DFT results

compound	space group	case	experiment	method	remark	result
Ba3SrRh2O9 (barium strontium rhodium oxide)	P-3m1	-	-	r2SCAN	-	ρ_calc 6.042 g/cm3; ⟨dNN⟩ 2.136 angstrom; cell length a 5.757 angstrom; lattice constant c 8.133 angstrom; average of the 6 shortest interatomic distances from the Rh site 1.965 angstrom
Cr2MnSiSe6	R3	+2% biaxial strain in the (0001) plane, other dimensions held	-	HSE06	-	computed band gap 0.77 eV
C18H10Cl2O2Se2	P2_1/c	-	-	r2SCAN+D3(BJ)	-	formation energy per atom -0.13 eV/atom
intermetallic LaMnIn5	P4/mmm	-	-	AM05	-	DOS near EF (about ±0.2 eV) 0.639 states/eV per atom; spin polarization near the Fermi level -30.15 %; largest on-site spin moment 2.926 μB
SrPdSb3 (strontium palladium antimonide)	I4mm	-	-	PBEsol	-	c33 89.19 GPa; c44 12.78 GPa; Hill-averaged Poisson ratio 0.408; longitudinal sound velocity vl (polycrystalline) 3.441 km s⁻¹; speed of sound (shear waves, polycrystal) 1.354 km s⁻¹; ΘD (elastic) 153.2 K
NbWTi2O8 (niobium tungsten titanium oxide)	C222	-	-	PBEsol	-	formation energy per atom -2.67 eV/atom
PbZnTe2 (lead zinc telluride)	P4/mmm	-	-	HSE06	doubtful: it includes the strain energy of another functional's geometry	formation energy per atom -0.25 eV/atom
C2H6Zn	P2_1/c	-	-	mBJ	-	conduction-band effective mass 1.20 m_e
1T-VTe2	P-3m1	+0.5% uniaxial strain along [0001]	unstrained VTe2 (CdI2 type, P-3m1): a = 3.689, c = 6.405 Å	rev-vdW-DF2	-	cell length a 3.613 angstrom; lattice constant c 6.583 angstrom; ρ_calc 6.832 g/cm3; ⟨dNN⟩ 2.695 angstrom; shortest Te–neighbor distance in the first coordination shell 2.695 angstrom; maximum first-shell Te–neighbour separation r_max 2.695 angstrom
KVS2 (potassium vanadium sulfide)	R3m	-	-	SCAN	-	net magnetic moment μ 0.50 μB per atom
TiV2Si2C5	P3m1	-	-	MS1	-	DOS near EF (about ±0.2 eV) 0.347 states/eV per atom
CaC4O4	I4_1/amd	+0.8% uniaxial strain along [100]	-	TM	doubtful	orientationally averaged effective hole mass (harmonic average) 3.159 m_e
intermetallic Mn4Co3Ni	P4/mmm	-	-	MEAM (force field)	-	lowest zone-center optical phonon frequency (negative if imaginary) 97.80 cm-1
Fe4PtNi	Cmmm	-1.6% biaxial strain in the (001) plane	-	r2SCAN	-	computed band gap 0.00 eV
AgGaSe2	P-4m2	-	AgGaSe2 (I-42d): volume = 24.26 Å³/atom (diffraction)	PBEsol+D3(BJ)	-	volume 23.5 Å³ per atom
Sr2NbN3 (strontium niobium nitride)	C2/c	+1% biaxial strain in the (001) plane	-	SevenNet-0+D3(BJ) (machine-learned potential)	-	volume 17.7 Å³ per atom
Sc5PSe4	I4/m	-	-	SG4	-	volume 19.3 Å³ per atom
intermetallic Co2NiCuAl4	Amm2	-	-	r2SCAN+rVV10	-	formation energy per atom -0.47 eV/atom
CaMnF6 (calcium manganese fluoride)	R-3	-	-	OFR2	-	largest on-site spin moment 2.683 μB
C52H32N6	P-1	at 1.5 GPa	-	DD-RSH-CAM	-	computed band gap 3.50 eV
intermetallic Ta2W3Co4	P-3m1	-	-	PET-OMat-S (machine-learned potential)	-	bulk modulus B 224 GPa
ordered In0.625Ga0.375As0.625Sb0.375	R3m	-2.4% biaxial strain in the (0001) plane	-	r2SCAN	-	ε⊥ (normal to the (0001) plane) 1.267 %
In5As3S3	Pmm2	-	-	B1WC	-	computed band gap 1.08 eV
intermetallic Ce3Co2Zn2	C2/m	-	-	PET-OMat-S (machine-learned potential)	-	lowest zone-center optical phonon frequency (negative if imaginary) 41.62 cm-1
intermetallic YAu5Al2	I4/mmm	on the lattice of YPd5Al2	-	PBEsol	-	DOS near EF (about ±0.2 eV) 0.395 states/eV per atom
ordered Ga0.625Al0.375As0.125Sb0.875	Pmm2	-	-	PBEsol	-	formation energy per atom -0.14 eV/atom
Eu2H3F	P-3m1	-	-	HSE06	-	net magnetic moment μ 2.33 μB per atom
Ga2MgGeO6	R-3	-	-	TASK	-	absorption edge at α = 10 μm⁻¹ 6.377 eV; reflectivity at 589 nm 7.159 %; 589 nm refractive index 1.731; imaginary part of the refractive index at 589 nm 0.000; 193 nm refractive index 2.023; imaginary part of the refractive index at 193 nm 0.161
Sc3GeN2	P6_3/mmc	-	-	PBEsol	-	formation energy per atom -1.69 eV/atom
intermetallic PtAg	Pm-3m	-	-	SCAN	-	volume 15.9 Å³ per atom
PuSi	Pnma	-	volume = 21.85 Å³/atom (diffraction)	GAM	-	volume 21.9 Å³ per atom
intermetallic Gd2AgZn	P4/mmm	+2% biaxial strain in the (001) plane, other dimensions held	-	PBEsol	-	DOS near EF (about ±0.2 eV) 0.935 states/eV per atom; mean magnitude of the group velocity on the Fermi surface 2.668 10⁵ m/s; spin polarization near the Fermi level -1.97 %; largest on-site spin moment 7.126 μB; E_strain 8.106 meV atom⁻¹; average in-plane stress (σxx + σyy)/2 (tensile > 0) 2.684 GPa